First-principles data

Fe5B2Si (space group I4/mcm), +1.6% uniaxial strain along [100]
functional: DFT-r2SCAN
electronic DOS in a window of about ±0.4 eV centered on the Fermi energy: 0.541 states/eV per atom
near-E_F spin polarization: -42.15 %
maximum atom-resolved spin moment: 2.596 μB
strain energy per atom: 2.067 meV per atom
tension-positive uniaxial stress: 4.080 GPa

Zr3O (space group R-3c), +1% biaxial strain in the (11-20) plane
functional: DFT-PBEsol
calculated energy gap: 0.00 eV

W4CoRhAl6 (space group P-3m1)
functional: PET-OMat-S (machine-learned potential)
VRH shear modulus G: 122.0 GPa
E_VRH: 300.5 GPa
C11: 339.9 GPa
C12: 79.80 GPa
C13: 111.2 GPa
C33: 406.1 GPa

Sc2SiO5 (space group Pnma, #62)
functional: LAK
remark: doubtful
hole effective mass (harmonic mean over directions): 4.517 m₀

ZrSeTe (space group C2/m, #12)
functional: rev-vdW-DF2
remark: doubtful: it relaxed to a cell whose proportions differ from the given one's by over 8%
electronic DOS in a window of about ±0.4 eV centered on the Fermi energy: 0.231 states/eV per atom

RbZnCoH6 (space group P312)
functional: DFT-PBEsol
hole effective mass (harmonic mean over directions): 2.409 m₀
VRH shear modulus G: 17.56 GPa
E_VRH: 46.01 GPa
C11: 89.49 GPa
C12: 36.31 GPa

Lu4SrBa2O9 (space group R32, #155), at 10 GPa
functional: DFT-r2SCAN
remark: doubtful
electron effective mass: 0.60 m₀

ScRbS2 (space group P6_3/mmc, #194)
functional: DD-PBE0
calculated energy gap: 3.16 eV

Ti5Co4Ag (space group P4/mmm)
functional: SevenNet-l3i5 (machine-learned potential)
C44: 42.71 GPa
Poisson's ratio (Hill): 0.389
longitudinal acoustic velocity (polycrystalline average): 5.182 km s⁻¹
speed of sound (shear waves, polycrystal): 2.208 km s⁻¹
Debye temperature Θ_D from the average sound velocity: 308.6 K

Sn2ZrS4Se2 (space group C2/m, #12), -1.5% biaxial strain parallel to (001)
functional: r2SCAN0
calculated energy gap: 2.00 eV

SnS2 (space group P21/c)
functional: rVV10
mean atomic volume: 29.7 Å³/atom

FeBr2 (space group C2/m, #12)
functional: EV93
remark: not the ground state
magnetization M: 0.00 μB per atom
experimental value: FeBr2 (P-3m1): saturation moment per atom 1.416 μB (in a saturating field, 4.2 K, magnetization above the metamagnetic transition at 3.15 T)

Zn2CuRu (space group Fm-3m, #225)
functional: DFT-r2SCAN
mean atomic volume: 12.9 Å³/atom

InRu4Zr5 (space group P4/mmm, #123), under uniaxial strain of +1.2% in the [100] direction
functional: PET-OMAD-S (machine-learned potential)
strain energy per atom: 1.634 meV per atom
tension-positive uniaxial stress: 2.362 GPa

Ga3Co4V (space group Cmcm, #63)
functional: PBEsol+DMFT
maximum dynamically screened moment of a d shell in the paramagnetic state: 0.351 μB
largest instantaneous d-electron local moment: 1.799 μB
quasiparticle mass enhancement: 1.637

Ga2Ni4YLa (space group P-6m2, #187)
functional: TPSS
remark: doubtful: it includes the strain energy of another functional's geometry
formation energy per atom: -0.51 eV per atom

Mg5ZnSTe5 (space group P3m1)
functional: DFT (LDA)
mean atomic volume: 30.1 Å³/atom

FeB-type HfSi (space group Pnma, #62)
functional: DFT-r2SCAN
bulk modulus K: 163 GPa

perovskite GaYbO3
functional: MACE-MPA-0 (machine-learned potential)
lowest q = 0 optical phonon frequency ν_opt (minus sign if imaginary): 54.26 cm⁻¹

PtFeSb6 (space group C2/m, #12)
functional: TPSSh
calculated energy gap: 0.44 eV

Hg2Sn2SeTe3 (space group Cmmm, #65)
functional: DFT-r2SCAN
formation energy per atom: -0.19 eV per atom

V2Se3Te (space group R3m), on the lattice of Mo2Se3Te
functional: rVV10
average nearest-neighbor distance: 2.558 Å
⟨d⟩ from the V site to its 6 NNs: 2.578 Å

In4AlAs5 (space group Cm), +0.75% biaxial strain in the (100) plane
functional: DFT-PBEsol
strain energy per atom: 0.995 meV per atom
mean in-plane normal stress in the tension-positive convention: 0.792 GPa

AgTiF6 (space group P-1, #2)
functional: LDA+U
magnetization M: 0.12 μB per atom

NbB2 (space group P6_3/mmc, #194), lattice parameters set to WB2 values
functional: PET-OMAD-S (machine-learned potential)
C44: 245.6 GPa
Poisson's ratio (Hill): 0.215
longitudinal acoustic velocity (polycrystalline average): 9.655 km s⁻¹
speed of sound (shear waves, polycrystal): 5.819 km s⁻¹
Debye temperature Θ_D from the average sound velocity: 918.4 K
experimental value: unstrained NbB2 (P6/mmm): Debye temperature 701 K

Al5P4As (space group R-3m, #166)
functional: DFT-r2SCAN
bulk modulus K: 105 GPa

MoNb3C4 (space group R-3m, #166)
functional: PET-MAD-S 1.6 (machine-learned potential)
C44: 173.7 GPa
Poisson's ratio (Hill): 0.301
longitudinal acoustic velocity (polycrystalline average): 7.188 km s⁻¹
speed of sound (shear waves, polycrystal): 3.832 km s⁻¹
Debye temperature Θ_D from the average sound velocity: 571.2 K

PbAuSeF (space group P4/nmm, #129)
functional: vdW-DF3-opt1
bulk modulus K: 73 GPa

Al2SnNi4Y (space group R-3m, #166), lattice parameters set to YNi4GaAl2 values
functional: vdW-DF2
electronic DOS in a window of about ±0.2 eV centered on the Fermi energy: 0.630 states/eV per atom

Co7Ta2 (space group C2/m, #12)
functional: DFT-PBEsol
remark: doubtful: it relaxed to a cell whose proportions differ from the given one's by over 8%
mean atomic volume: 11.7 Å³/atom

Pt2TiSSe5 (space group P3m1, #156), +3% biaxial strain parallel to (0001)
functional: HSE06+D3(BJ)
electronic DOS in a window of about ±0.2 eV centered on the Fermi energy: 0.106 states/eV per atom

ZrNbSnS6 (space group P-31c)
functional: r2SCAN+D3(BJ)
formation energy per atom: -1.16 eV per atom